Q: What does PET-OMAD-S (machine-learned potential) give for NbMoN2 in P-6m2?
A: The Hill shear modulus is 157.8 GPa, the E_VRH is 406.5 GPa, the elastic modulus C11 is 507.2 GPa, the elastic modulus C12 is 228.8 GPa, the elastic modulus C13 is 219.0 GPa and the elastic modulus C33 is 525.2 GPa.

Q: What does MACE-MPA-0+D3(BJ) (machine-learned potential) give for Zn4Sn4SbP7 in P1, No. 1?
A: The Hill shear modulus is 30.23 GPa, the E_VRH is 79.88 GPa, the highest phonon frequency at q = 0 for the cell used in the calculation is 338.7 cm^-1, the alloy formation enthalpy from the I-42d parent compounds ZnSnSb2 and ZnSnP2 is 19.29 meV atom⁻¹, the Voigt-Reuss-Hill Poisson ratio ν_VRH is 0.321 and the polycrystalline P-wave velocity is 4.916 km/s.

Task: estimate the GFN1-xTB (tight binding) result for ordered In0.75Ga0.25N in P-43m, No. 215.
Answer: Hill shear modulus 35.77 GPa, E_VRH 93.48 GPa, alloy formation enthalpy from the F-43m parent compounds InN and GaN -39.74 meV atom⁻¹, Voigt-Reuss-Hill Poisson ratio ν_VRH 0.307, empirically estimated Vickers hardness 5.401 GPa and polycrystalline P-wave velocity 4.594 km/s

Q: What does MACE-MPA-0 (machine-learned potential) give for VMn7CN in P4/mmm?
A: The Hill shear modulus is 83.28 GPa, the E_VRH is 207.1 GPa, the elastic modulus C11 is 238.0 GPa, the elastic modulus C12 is 99.86 GPa, the elastic modulus C13 is 61.66 GPa and the elastic modulus C33 is 288.9 GPa.

Q: What does PBEsol give for SnSi2N4 in Pm, No. 6?
A: The Hill shear modulus is 72.83 GPa, the E_VRH is 187.2 GPa, the highest phonon frequency at q = 0 for the cell used in the calculation is 983.9 cm^-1, the Voigt-Reuss-Hill Poisson ratio ν_VRH is 0.285, the empirically estimated Vickers hardness is 11.00 GPa and the polycrystalline P-wave velocity is 7.295 km/s.

Task: estimate the SevenNet-l3i5 (machine-learned potential) result for Zn2InGaAl2O8 in C2/m, No. 12.
Answer: Hill shear modulus 77.47 GPa, E_VRH 201.4 GPa, highest phonon frequency at q = 0 for the cell used in the calculation 654.2 cm^-1, alloy formation enthalpy from the Imma parent compounds ZnInAlO4 and ZnGaAlO4 6.264 meV atom⁻¹, Voigt-Reuss-Hill Poisson ratio ν_VRH 0.300 and polycrystalline P-wave velocity 7.069 km/s

Task: estimate the PBE result for BaAl2TiO6 in R-3, No. 148.
Answer: Hill shear modulus 52.28 GPa, E_VRH 135.3 GPa, elastic modulus C11 260.8 GPa, elastic modulus C12 76.68 GPa, elastic modulus C13 35.10 GPa and elastic modulus C33 191.2 GPa

Q: What does PBEsol give for cubic diamond (C)?
A: The Hill shear modulus is 527.7 GPa, the E_VRH is 1138 GPa, the elastic modulus C11 is 1072 GPa, the elastic modulus C12 is 139.6 GPa, the elastic modulus C44 is 573.5 GPa and the Voigt-Reuss-Hill Poisson ratio ν_VRH is 0.079.
As measured, C (Fd-3m) has a shear modulus of 532.6 GPa (diamond, single crystal, GHz-ultrasonic interferometry), a Young's modulus of 1000 GPa (diamond), a C11 of 1076 GPa (diamond, 300 K), a C12 of 125 GPa (diamond, 300 K), a C44 of 576.6 GPa (diamond, single crystal, natural isotopic composition, 1.1% 13C, Brillouin scattering) and a Poisson's ratio of 0.07 (diamond, indenter).

Q: What does MACE-MPA-0 (machine-learned potential) give for Co2TiSnO6 in R3, No. 146?
A: The Hill shear modulus is 58.75 GPa, the E_VRH is 157.4 GPa, the elastic modulus C11 is 262.1 GPa, the elastic modulus C12 is 136.4 GPa, the elastic modulus C13 is 109.4 GPa and the elastic modulus C33 is 240.5 GPa.

Task: estimate the PBEsol result for In3AsP2 in Cc, No. 9.
Answer: Hill shear modulus 30.34 GPa, E_VRH 78.41 GPa, highest phonon frequency at q = 0 for the cell used in the calculation 326.1 cm^-1, Voigt-Reuss-Hill Poisson ratio ν_VRH 0.292, empirically estimated Vickers hardness 4.581 GPa and polycrystalline P-wave velocity 4.516 km/s

Q: What does PET-MAD-S 1.6+D3(BJ) (machine-learned potential) give for CaCl2 in P-3m1, No. 164?
A: The Hill shear modulus is 9.98 GPa, the E_VRH is 25.20 GPa and the Voigt-Reuss-Hill Poisson ratio ν_VRH is 0.263.

Q: What does PBEsol give for GaB3Sb2P2 in Cmm2, No. 35 (remark: doubtful: the k-mesh, or the interpolation on it, may be too coarse)?
A: The Hill shear modulus is 72.97 GPa, the E_VRH is 178.3 GPa, the Voigt-Reuss-Hill Poisson ratio ν_VRH is 0.222, the empirically estimated Vickers hardness is 11.02 GPa, the polycrystalline P-wave velocity is 6.332 km/s and the polycrystalline shear wave velocity is 3.785 km/s.

Q: What does PET-OMat-S (machine-learned potential) give for PtPd2NiSi4 in Pm, No. 6?
A: The Hill shear modulus is 58.13 GPa and the E_VRH is 154.7 GPa.

Q: What does PBEsol give for GaAlO3 in R3?
A: The Hill shear modulus is 108.5 GPa, the E_VRH is 273.2 GPa, the elastic modulus C11 is 411.3 GPa, the elastic modulus C12 is 149.5 GPa, the elastic modulus C13 is 80.29 GPa and the elastic modulus C33 is 298.5 GPa.

Task: estimate the PET-OMAD-S+D3(BJ) (machine-learned potential) result for Bi2Sb2SSe5 in Pm, No. 6.
Answer: Hill shear modulus 21.47 GPa, E_VRH 55.56 GPa and highest phonon frequency at q = 0 for the cell used in the calculation 238.4 cm^-1

Task: estimate the PET-MAD-S 1.6+D3(BJ) (machine-learned potential) result for In3Se2S in Cm, No. 8.
Answer: Hill shear modulus 16.01 GPa, E_VRH 40.80 GPa and Voigt-Reuss-Hill Poisson ratio ν_VRH 0.274

Q: What does PET-OMat-S (machine-learned potential) give for Hf2ZrTi2N5 in I4/mmm, No. 139?
A: The Hill shear modulus is 140.6 GPa, the E_VRH is 354.4 GPa, the elastic modulus C11 is 438.2 GPa, the elastic modulus C12 is 199.2 GPa, the elastic modulus C13 is 116.3 GPa and the elastic modulus C33 is 484.5 GPa.

Q: What does PET-OMat-S (machine-learned potential) give for InGaAl6 in Immm?
A: The Hill shear modulus is 18.83 GPa, the E_VRH is 51.12 GPa, the highest phonon frequency at q = 0 for the cell used in the calculation is 269.8 cm^-1 and the alloy formation enthalpy from the Cmmm parent compounds GaAl3 and InAl3 is 3.737 meV atom⁻¹.

Task: estimate the MACE-MPA-0 (machine-learned potential) result for rock-salt NaF in Fm-3m.
Answer: Hill shear modulus 27.95 GPa, E_VRH 67.52 GPa, elastic modulus C11 76.12 GPa, elastic modulus C12 19.68 GPa, elastic modulus C44 27.78 GPa and Voigt-Reuss-Hill Poisson ratio ν_VRH 0.208
In experiments on it, the shear modulus is 31.2 GPa (isotropic average of measured elastic constants), the Young's modulus is 77 GPa (cubic, polycrystal, 293 K), the C11 is 96.8 GPa (NaCl structure), the C12 is 24.2 GPa (single crystal), the C44 is 28.1 GPa (cubic, single crystal, 298 K) and the Poisson's ratio is 0.236 (isotropic average of measured elastic constants).

Task: estimate the PBE+D3(BJ) result for HfPtS4 in C2/m.
Answer: Hill shear modulus 20.43 GPa, E_VRH 52.02 GPa and Voigt-Reuss-Hill Poisson ratio ν_VRH 0.273

Task: estimate the SevenNet-l3i5 (machine-learned potential) result for Ti2GeO6 in C2, No. 5.
Answer: Hill shear modulus 16.26 GPa, E_VRH 36.06 GPa, highest phonon frequency at q = 0 for the cell used in the calculation 958.6 cm^-1, alloy formation enthalpy from the P3221 parent compounds GeO2 and TiO2 -7.255 meV atom⁻¹, Voigt-Reuss-Hill Poisson ratio ν_VRH 0.109 and polycrystalline P-wave velocity 3.742 km/s

Q: What does PET-OMat-S (machine-learned potential) give for InGa4AlN6 in P3m1, No. 156?
A: The Hill shear modulus is 99.17 GPa, the E_VRH is 246.9 GPa, the elastic modulus C11 is 302.0 GPa, the elastic modulus C12 is 99.30 GPa, the elastic modulus C13 is 76.48 GPa and the elastic modulus C33 is 344.3 GPa.

Q: What does MACE-MPA-0 (machine-learned potential) give for Be3Zn3Se3TeS2 in P31m, No. 157?
A: The Hill shear modulus is 33.78 GPa, the E_VRH is 86.63 GPa, the highest phonon frequency at q = 0 for the cell used in the calculation is 484.3 cm^-1, the Voigt-Reuss-Hill Poisson ratio ν_VRH is 0.282, the polycrystalline P-wave velocity is 5.018 km/s and the polycrystalline shear wave velocity is 2.763 km/s.

Task: estimate the PBEsol result for galena (PbS) in Fm-3m.
Answer: Hill shear modulus 34.17 GPa, E_VRH 86.29 GPa, elastic modulus C11 150.8 GPa, elastic modulus C12 15.40 GPa, elastic modulus C44 20.80 GPa and Voigt-Reuss-Hill Poisson ratio ν_VRH 0.263
In experiments on it, the shear modulus is 31.9 GPa (galena, 298 K, Voigt-Reuss-Hill average), the Young's modulus is 70.2 GPa (300 K, ultrasonic pulse-echo), the C11 is 127 GPa (galena, single crystal, 298 K), the C12 is 29.8 GPa (galena, single crystal, 298 K), the C44 is 25 GPa (galena, single crystal, 298 K) and the Poisson's ratio is 0.28 (galena, isotropic mean value for mineral).

Task: estimate the GFN1-xTB (tight binding) result for AlInGaAs3 in Cc.
Answer: Hill shear modulus 22.03 GPa, E_VRH 58.14 GPa, highest phonon frequency at q = 0 for the cell used in the calculation 377.9 cm^-1, Voigt-Reuss-Hill Poisson ratio ν_VRH 0.320, empirically estimated Vickers hardness 3.326 GPa and polycrystalline P-wave velocity 4.023 km/s

Q: What does PET-OMAD-S (machine-learned potential) give for Cd4ZnHgTe6 in Pm?
A: The Hill shear modulus is 14.37 GPa, the E_VRH is 38.60 GPa, the highest phonon frequency at q = 0 for the cell used in the calculation is 174.3 cm^-1, the alloy formation enthalpy from the Pm parent compounds Cd2HgTe3 and Cd2ZnTe3 is 2.077 meV atom⁻¹, the Voigt-Reuss-Hill Poisson ratio ν_VRH is 0.343 and the polycrystalline P-wave velocity is 3.122 km/s.

Q: What does SevenNet-0 (machine-learned potential) give for LuInGaAlO6 in Cm, No. 8?
A: The Hill shear modulus is 56.99 GPa, the E_VRH is 145.3 GPa, the highest phonon frequency at q = 0 for the cell used in the calculation is 696.7 cm^-1, the Voigt-Reuss-Hill Poisson ratio ν_VRH is 0.275, the polycrystalline P-wave velocity is 5.235 km/s and the polycrystalline shear wave velocity is 2.916 km/s.

Q: What does PBE give for CuAlTi2O6 in R3, No. 146?
A: The Hill shear modulus is 74.82 GPa, the E_VRH is 197.9 GPa, the elastic modulus C11 is 326.1 GPa, the elastic modulus C12 is 170.8 GPa, the elastic modulus C13 is 105.2 GPa and the elastic modulus C33 is 280.8 GPa.

Q: What does PET-OMAD-S (machine-learned potential) give for Au5CuSn6 in P-3m1, No. 164?
A: The Hill shear modulus is 25.77 GPa, the E_VRH is 70.24 GPa, the elastic modulus C11 is 110.5 GPa, the elastic modulus C12 is 73.75 GPa, the elastic modulus C13 is 62.48 GPa and the elastic modulus C33 is 152.9 GPa.

Task: estimate the r²SCAN result for 2H-Si0.5Ge0.5.
Answer: Hill shear modulus 63.77 GPa, E_VRH 152.8 GPa, elastic modulus C11 179.8 GPa, elastic modulus C12 44.39 GPa, elastic modulus C13 26.43 GPa and elastic modulus C33 205.4 GPa

Task: estimate the SevenNet-l3i5 (machine-learned potential) result for CoPdGe2 in P2_1, No. 4.
Answer: Hill shear modulus 22.51 GPa, E_VRH 63.27 GPa, Voigt-Reuss-Hill Poisson ratio ν_VRH 0.406, polycrystalline P-wave velocity 3.991 km/s, polycrystalline shear wave velocity 1.592 km/s and Debye temperature from elastic constants 220.1 K

Task: estimate the PET-MAD-S 1.6 (machine-learned potential) result for Hg5Se2Te3 in R3m.
Answer: Hill shear modulus 10.94 GPa, E_VRH 30.11 GPa, elastic modulus C11 60.18 GPa, elastic modulus C12 31.63 GPa, elastic modulus C13 29.16 GPa and elastic modulus C33 65.13 GPa